First-principles data

rhombohedral MgBe₂Zn₂S₅ [#160], (101̄0)-plane biaxial strain: -2% by GAM → atomic volume 18.3 Å^3/atom
Mn4Co2GaSi [P-4m2], -1.2% biaxial strain in the (001) plane by PET-OMat-S (machine-learned potential) → atomic volume 11.4 Å^3/atom
Ba2PbTe3 [P-3m1] by HSE06 → atomic volume 40.5 Å^3/atom
tetragonal Ca₂FeO₃Cl [#129] by rev-vdW-DF2 → atomic volume 14.1 Å^3/atom [experimental value: volume = 14.44 Å³/atom (diffraction)]
Zn4NiCuGa2 [P4/mmm] by HSEsol → atomic volume 13.7 Å^3/atom
rhombohedral TiV₂NiSi₂ [#166], (0001)-plane biaxial strain: -3% by PET-OMat-S (machine-learned potential) → atomic volume 15.1 Å^3/atom
cubic In₆Ga₂N [#225] by GGA-PBEsol → atomic volume 22.1 Å^3/atom
triclinic C₁₀H₆Br₂N₄ [#2] by HSE06+D3 → atomic volume 12.7 Å^3/atom
triclinic Ga₆AlBN₄As₄ [#1] by r²SCAN → atomic volume 15.6 Å^3/atom
monoclinic InAsO₄ [#14] by rSCAN → atomic volume 10.7 Å^3/atom
orthorhombic AgCNSe [#58] by SevenNet-l3i5 (machine-learned potential) → atomic volume 24.1 Å^3/atom
N [P63/mmc] by r2SCAN+D3(BJ) (remark: doubtful: two programs disagree under rev-vdW-DF2) → atomic volume 20.1 Å^3/atom
UTi2O6 [C2/m] by GGA-PBEsol → atomic volume 12.1 Å^3/atom [experimental value: volume = 12.45 Å³/atom (diffraction)]
cubic Sr₂CoWO₆ [#225] by r²SCAN → atomic volume 12.4 Å^3/atom [experimental value: Sr2CoWO6 (P21/c): volume = 12.39 Å³/atom (diffraction)]
orthorhombic CaLaAgS₂Se [#63] by HSE06 → atomic volume 25.3 Å^3/atom
tetragonal La₄BiS₇ [#115], at p = 4 GPa by PET-OMat-S (machine-learned potential) → atomic volume 22.9 Å^3/atom